Simulation summary

fluorite CdF2 (Fm-3m), at 2.5 GPa by GGA-PBEsol (remark: without LO-TO splitting) -> highest optical phonon frequency at Γ 316 cm⁻¹; vs experiment: CdF2 (Fm-3m) at ambient pressure: highest zone-centre phonon = 315 cm⁻¹ (300 K, Raman scattering)
HfTiNbN3 (I4mm) by GGA-PBEsol (remark: without LO-TO splitting) -> highest optical phonon frequency at Γ 637 cm⁻¹
Cu3Au-type Pt3Sc by PET-OMAD-S (machine-learned potential) (remark: without LO-TO splitting) -> highest optical phonon frequency at Γ 228 cm⁻¹
cubic BaF2 by GGA-PBEsol (remark: without LO-TO splitting) -> highest optical phonon frequency at Γ 245 cm⁻¹; vs experiment: highest zone-centre phonon = 240.9 cm⁻¹ (fluorite, single crystal, 300 K, Raman spectroscopy)
HfZrCN (P3m1) by r²SCAN (remark: without LO-TO splitting) -> highest optical phonon frequency at Γ 697 cm⁻¹
hcp Hf (P6_3/mmc), applied [1-100]–[11-20] shear of +4.5% by PET-OMat-S (machine-learned potential) (remark: without LO-TO splitting) -> highest optical phonon frequency at Γ 97 cm⁻¹
cubic BAs, uniaxial [111] strain of +2.4% by PET-MAD-S 1.6 (machine-learned potential) (remark: without LO-TO splitting) -> highest optical phonon frequency at Γ 671 cm⁻¹; vs experiment: unstrained BAs (zinc blende, F-43m): highest zone-centre phonon = 698 cm⁻¹ (single crystal, 294 K, Raman spectroscopy)
BPSe4 (I-4) by PET-OMAD-S (machine-learned potential) (remark: without LO-TO splitting) -> highest optical phonon frequency at Γ 604 cm⁻¹
Ta2VN3 (P-6m2) by GGA-PBEsol (remark: without LO-TO splitting) -> highest optical phonon frequency at Γ 644 cm⁻¹
half-Heusler LiAlSi by LDA (remark: without LO-TO splitting) -> highest optical phonon frequency at Γ 383 cm⁻¹
B2 NiAl by GGA-PBEsol (remark: without LO-TO splitting) -> highest optical phonon frequency at Γ 304 cm⁻¹
hexagonal close-packed Ag by LDA (remark: without LO-TO splitting) -> highest optical phonon frequency at Γ 204 cm⁻¹
Li2MoO4 (Fd-3m) by GGA-PBEsol (remark: without LO-TO splitting) -> highest optical phonon frequency at Γ 891 cm⁻¹
MgZn2O3 (I4/mmm), uniaxial [001] strain of -1.5% by GGA-PBEsol (remark: without LO-TO splitting) -> highest optical phonon frequency at Γ 530 cm⁻¹
LaCdGe (P6_3mc) by GGA-PBEsol (remark: without LO-TO splitting) -> highest optical phonon frequency at Γ 214 cm⁻¹
Na2O (Fm-3m) by PET-OMAD-S (machine-learned potential) (remark: without LO-TO splitting) -> highest optical phonon frequency at Γ 274 cm⁻¹
AlB2N2P (P3m1) by GGA-PBEsol (remark: without LO-TO splitting) -> highest optical phonon frequency at Γ 1038 cm⁻¹
TiSi3C4 (P-4m2) by PET-OMat-S (machine-learned potential) (remark: without LO-TO splitting) -> highest optical phonon frequency at Γ 835 cm⁻¹
Hf2NbCN2 (I4mm) by PET-OMAD-S (machine-learned potential) (remark: without LO-TO splitting) -> highest optical phonon frequency at Γ 613 cm⁻¹
hcp Y by r²SCAN (remark: without LO-TO splitting) -> highest optical phonon frequency at Γ 158 cm⁻¹
NbWSi4 (Cmmm) by PET-OMat-S (machine-learned potential) (remark: without LO-TO splitting) -> highest optical phonon frequency at Γ 384 cm⁻¹
hexagonal La2O2S by GGA-PBEsol (remark: without LO-TO splitting) -> highest optical phonon frequency at Γ 404 cm⁻¹
TaSiC2 (P3m1) by GGA-PBEsol (remark: without LO-TO splitting) -> highest optical phonon frequency at Γ 819 cm⁻¹
LiAuGe (P6_3/mmc) by r²SCAN (remark: without LO-TO splitting) -> highest optical phonon frequency at Γ 331 cm⁻¹
BeTe (F-43m), at 4 GPa by LDA (remark: without LO-TO splitting) -> highest optical phonon frequency at Γ 525 cm⁻¹; vs experiment: BeTe (F-43m): highest zone-centre phonon = 461 cm⁻¹ (film, Raman scattering)
Al3PSb2 (I-4m2), applied [001]–[100] shear of +2.25% by GGA-PBEsol (remark: without LO-TO splitting) -> highest optical phonon frequency at Γ 380 cm⁻¹
Be (P6_3/mmc) by PBE+D3 (remark: without LO-TO splitting) -> highest optical phonon frequency at Γ 726 cm⁻¹
W2Al3 (I4/mmm) by PET-OMat-S (machine-learned potential) (remark: without LO-TO splitting) -> highest optical phonon frequency at Γ 356 cm⁻¹
TiHfCN (P4/mmm) by GGA-PBEsol (remark: without LO-TO splitting) -> highest optical phonon frequency at Γ 643 cm⁻¹
rock-salt NaCl (Fm-3m), at 8 GPa by GGA-PBEsol (remark: without LO-TO splitting) -> highest optical phonon frequency at Γ 259 cm⁻¹; vs experiment: NaCl (Fm-3m): highest zone-centre phonon = 164 cm⁻¹ (film, far-infrared transmission)
CaSn (Cmcm) by PET-OMAD-S (machine-learned potential) (remark: without LO-TO splitting) -> highest optical phonon frequency at Γ 181 cm⁻¹
TiTa2NbN4 (I-4m2) by PET-OMAD-S (machine-learned potential) (remark: without LO-TO splitting) -> highest optical phonon frequency at Γ 626 cm⁻¹